First-principles data

With GGA-PBE, we obtain for InAlSbAs (R3m) (remark: without LO-TO splitting) a top optical phonon of 294 cm-1.
With PBE+D3(BJ), we obtain for hafnium trisulfide (P21/m) (+3% biaxial strain in the (001) plane) a lowest optical phonon at the zone centre (negative if imaginary) of 66.44 cm⁻¹.
With HSE06@PBE, we obtain for Zn4S2SeTe (Pmm2) (-1% biaxial strain in the (010) plane) a computed smallest direct gap of 2.110 eV.
Calculations on strontium nitride fluoride (R-3m) with PET-MAD-S 1.6 (machine-learned potential) yield a shear modulus (Hill average) of 41.44 GPa, a Young's modulus (Hill average) of 100.2 GPa, an elastic constant C11 of 121.6 GPa, an elastic constant C12 of 32.41 GPa, an elastic constant C13 of 25.45 GPa and an elastic constant C33 of 107.4 GPa.
With SevenNet-0 (machine-learned potential), we obtain for ordered Ge0.75Si0.25 (P-4m2) a shear modulus (Hill average) of 23.69 GPa, a Young's modulus (Hill average) of 62.63 GPa, an elastic constant C11 of 90.35 GPa, an elastic constant C12 of 40.68 GPa, an elastic constant C13 of 43.89 GPa and an elastic constant C33 of 90.15 GPa.
Calculations on LaY2LuO6 (Cm) with MACE-MPA-0 (machine-learned potential) yield a lowest optical phonon at the zone centre (negative if imaginary) of 68.83 cm⁻¹.
With LDA, we obtain for β-zirconium nitride chloride (-4.5% biaxial strain in the (0001) plane) a volume of 16 Å³/atom. When unstrained ZrNCl (R-3m) is measured, the volume is 17.29 Å³/atom (diffraction).
With PET-OMat-S (machine-learned potential), we obtain for TaNiAl2 (I4/mmm) a volume of 15 Å³/atom.